A C atom occupying a N lattice site (3-fold site) in Y₂Nb₂N₄SeS in P6̄m2, no. 187 (25% C substitution) was studied in GGA-PBEsol, where its lattice parameter a equals 3.684 Å, its unit-cell parameter c equals 12.88 Å, its ⟨d⟩ from the doped site to its 3 NNs equals 2.130 Å and its ΔV/V (per-atom volumes) equals 1.697 %. Within r²SCAN, a Cu atom occupying a Zn lattice site in C15 HfZn₂ in Fd3̄m, no. 227 (25% Cu substitution) is found to have a lattice parameter a of 7.225 Å, a ⟨d⟩ from the doped site to its 6 NNs of 2.543 Å and a ΔV/V (per-atom volumes) of -2.330 %. Within GGA-PBEsol, Ti₂TaAlC₂ in P6₃mc, no. 186 is found to have a lattice parameter a of 3.071 Å and a unit-cell parameter c of 18.52 Å. NdRh₂Si₂ in I4/mmm, no. 139 was studied in GGA-PBEsol, where its lattice parameter a equals 4.058 Å, its unit-cell parameter c equals 10.09 Å, its volumetric mass density equals 8.123 g/cc, its average distance from each atom to its closest neighbor equals 2.539 Å and its minimum atomic pair distance r_min equals 2.391 Å. Measurements on it find a = 4.049, c = 10.12 Å (diffraction). Within PBE+D3(BJ), a P atom occupying a Se lattice site in WSSe in P3̄m1, no. 164 (12.5% P substitution) is found to have a lattice parameter a of 3.219 Å, a unit-cell parameter c of 12.26 Å, a ⟨d⟩ from the doped site to its 3 NNs of 2.430 Å and a ΔV/V (per-atom volumes) of -1.337 %. Within GGA-PBEsol, a (112̄0) thin film of HfWC (~8 Å thick) is found to have a lattice parameter a of 4.994 Å, a b-axis lattice constant of 5.362 Å, an average distance from each atom to its closest neighbor of 2.100 Å and a vertical height h between the lowest and highest atoms of 6.285 Å. Hf₂ZrS₆ in R3̄, no. 148 was studied in PBE+D3(BJ), where its lattice parameter a equals 6.252 Å and its unit-cell parameter c equals 17.23 Å. A Sb atom occupying a Mo lattice site in MoC in P6₃/mmc, no. 194 (1 out of 18) was studied in GGA-PBEsol, where its lattice parameter a equals 2.908 Å, its unit-cell parameter c equals 5.675 Å, its ⟨d⟩ from the doped site to its 6 NNs equals 2.286 Å and its ΔV/V (per-atom volumes) equals 1.432 %. Zn₄SSeTe₂ in Amm2, no. 38 was studied in GGA-PBE, where its lattice parameter a equals 4.173 Å, its b-axis lattice constant equals 8.349 Å and its unit-cell parameter c equals 11.75 Å. Within PBE+D3(BJ), MoVSSe3 in P3m1 is found to have a lattice parameter a of 3.249 Å and a unit-cell parameter c of 12.30 Å. Within GGA-PBEsol, a Ge atom occupying an Al lattice site in In₂AlP₃ in P3̄m1, no. 164 (1 out of 4) is found to have a lattice parameter a of 3.759 Å, a unit-cell parameter c of 9.274 Å, a ⟨d⟩ from the doped site to its 6 NNs of 2.572 Å and a ΔV/V (per-atom volumes) of 0.319 %. Within GGA-PBEsol, a (101) thin film of CuO (~8 Å thick) is found to have a lattice parameter a of 2.895 Å, a b-axis lattice constant of 5.865 Å, an average distance from each atom to its closest neighbor of 1.856 Å and a vertical height h between the lowest and highest atoms of 6.063 Å. An In atom occupying a Si lattice site in Mg₂SnSiN₄ in I4̄, no. 82 (+3% biaxial strain in the (001) plane, 1/4 doping) was studied in GGA-PBEsol, where its lattice parameter a equals 4.852 Å, its unit-cell parameter c equals 8.701 Å, its ⟨d⟩ from the doped site to its 4 NNs equals 2.116 Å and its ΔV/V (per-atom volumes) equals 3.587 %. Within GGA-PBEsol, MnFeCo in I4mm, no. 107 (remark: doubtful) is found to have a lattice parameter a of 2.421 Å and a unit-cell parameter c of 10.40 Å. A S atom occupying a N lattice site in Nb₂CN in Imm2, no. 44 (25% S substitution) was studied in GGA-PBE, where its lattice parameter a equals 3.060 Å, its b-axis lattice constant equals 5.861 Å, its unit-cell parameter c equals 5.278 Å, its ⟨d⟩ from the doped site to its 6 NNs equals 2.393 Å and its ΔV/V (per-atom volumes) equals 5.371 %. A Pb atom occupying a Mg lattice site in Mg₃Sc in Pm3̄m, no. 221 (1 out of 24) was studied in GGA-PBEsol, where its lattice parameter a equals 4.479 Å, its ⟨d⟩ from the doped site to its 12 NNs equals 3.160 Å and its ΔV/V (per-atom volumes) equals -0.061 %.